Calculated properties

Ba<sub>2</sub>La<sub>2</sub>O<sub>5</sub> in Pbam was studied in DFT-r2SCAN, where its volume equals 20 Å³/atom.

CoGe<sub>4</sub>Mn in I4/m was studied in DFT-r2SCAN, where its volume equals 15 Å³/atom.

HfNb<sub>2</sub>P in Cmcm was studied in DFT-r2SCAN, where its volume equals 17 Å³/atom.

Ba2BiNbO6 in R-3 was studied in r2SCAN+rVV10, where its volume equals 16 Å³/atom.

In experiments on KCd4As3 (R-3m), the volume is 25.91 Å³/atom (200 K, diffraction). KCd4As3 in R-3m was studied in r2SCAN+rVV10, where its volume equals 26 Å³/atom.

CaO<sub>6</sub>PbTi<sub>2</sub> in Amm2 was studied in DFT-PBEsol, where its volume equals 12 Å³/atom.

Within r2SCAN+D4, I<sub>2</sub>SeTh<sub>2</sub> in R-3m is found to have a volume of 34 Å³/atom.

Within DFT-r2SCAN, HfN<sub>4</sub>YZr<sub>2</sub> in R3m is found to have a volume of 12 Å³/atom.

Within r2SCANh, RbNbS5 in P21/c is found to have a volume of 25 Å³/atom.

Cu<sub>2</sub>Ga<sub>4</sub>Ho<sub>3</sub> in P3m1 was studied in DFT-r2SCAN, where its volume equals 19 Å³/atom.

CuKMg<sub>3</sub>O<sub>12</sub>V<sub>3</sub> in C2/c was studied in r2SCAN+U, where its volume equals 12 Å³/atom.

InNaTe<sub>4</sub>Zn<sub>2</sub> in I-42m was studied in HSE06+D3, where its volume equals 31 Å³/atom.